First-principles data

With PET-OMat-S (machine-learned potential), we obtain for Mg2Ge3 (space group Pnnm) a formation energy of 0.03 eV/atom.
With MACE-MPA-0 (machine-learned potential), we obtain for TlGa3Al2P6 (space group P3m1) a formation energy of -0.37 eV/atom.
Calculations on NaBTiO4 (space group I-4) with DFT-r2SCAN yield a formation energy of -2.81 eV/atom.
With DFT (LDA), we obtain for marcasite-type nickel diselenide (space group #58) a formation energy of -0.26 eV/atom. Experiment gives NiSe2 (Pa-3) a formation enthalpy of -109 kJ/mol (give or take 0.044, at 298 K).
With SevenNet-0 (machine-learned potential), we obtain for Sr₂CuCoSi₂ (space group #115) a formation energy of -0.32 eV/atom.
Calculations on YGa₄AlN₆ (space group #156) with DFT (LDA) (remark: doubtful: it includes the strain energy of another functional's geometry) yield a formation energy of -1.03 eV/atom.
With TM, we obtain for HfPtCuSi2 (space group I-4m2) a formation energy of -0.72 eV/atom.
With DFT-r2SCAN, we obtain for MgTiPt₆ (space group #123) a formation energy of -0.83 eV/atom.
Calculations on Ba2LaTaS6 (space group R-3) with MACE-MPA-0+D3(BJ) (machine-learned potential) yield a formation energy of -1.83 eV/atom.
Calculations on Cs₂VMnF₆ (space group #225) with DFT (LDA) (remark: doubtful: it includes the strain energy of another functional's geometry) yield a formation energy of -2.74 eV/atom.
Calculations on InSnCu₄ (space group #216) with MACE-MPA-0 (machine-learned potential) yield a formation energy of 0.01 eV/atom.
Calculations on ScRuNiSn (space group #216) with MS2 yield a formation energy of -0.51 eV/atom.
With DFT-r2SCAN, we obtain for Ag2PdPt5 (space group Amm2) a formation energy of 0.02 eV/atom.
Calculations on MgHfIrTl (space group #216) with DFT-PBEsol yield a formation energy of -0.24 eV/atom.
With DFT-HSE06, we obtain for V₅Pt (space group #65) a formation energy of -0.33 eV/atom.
With MACE-MPA-0 (machine-learned potential), we obtain for CaMg₅Ge₂O₂ (space group #44) a formation energy of -1.18 eV/atom.
Calculations on Cu2TlAlSeS3 (space group P1) with DFT (LDA) (remark: doubtful: it includes the strain energy of another functional's geometry) yield a formation energy of -0.56 eV/atom.
With DFT (LDA), we obtain for Sc₂Zn₂Sn (space group #65) (remark: doubtful: it includes the strain energy of another functional's geometry) a formation energy of -0.51 eV/atom.
With PET-OMat-S (machine-learned potential), we obtain for Mg2Au4SeS7 (space group P1) a formation energy of -0.38 eV/atom.
With DFT-PBEsol, we obtain for RuNiSi2 (space group Cm) a formation energy of -0.61 eV/atom.
With PET-MAD-S 1.6 (machine-learned potential), we obtain for ZrNbZn (space group #107) a formation energy of -0.07 eV/atom.
Calculations on CsLi₂As (space group #59) with PET-OMat-S (machine-learned potential) yield a formation energy of -0.59 eV/atom.
Calculations on Ti₅Mo (space group #65) with DFT-r2SCAN (remark: doubtful: it includes the strain energy of another functional's geometry) yield a formation energy of -0.01 eV/atom.
With r²SCAN+D3(BJ)-ATM, we obtain for β-cristobalite aluminum phosphate (space group #216) a formation energy of -2.83 eV/atom. When AlPO4 (hexagonal, P3121) is measured, the formation enthalpy is -1734 kJ/mol (298.15 K).